Compound, Space group, Case, expt., Functional, Result
zinc blende beryllium selenide, -, -, -, GGA-PBEsol, cell volume per atom 16.9 Å³/atom
ZrCl4 (zirconium chloride), P2/c, -2% [100] uniaxial strain, -, PBE+D3(BJ), largest Cl–ligand distance in the first coordination shell 2.681 Å; mean transverse strain ε_trans 0.680 %
ordered MoReS2.5Se1.5, Pm, -, -, PBE+D3(BJ), cell volume per atom 17.8 Å³/atom
beta-trilithium nitride, -, "biaxial ε_∥ = +2.25%, (10-10) plane", "unstrained Li3N (hexagonal alpha-Li3N, P6/mmm): band gap = 2.18 eV (single crystal, optical measurement)", r2SCAN+D3(BJ), theoretical bandgap 1.70 eV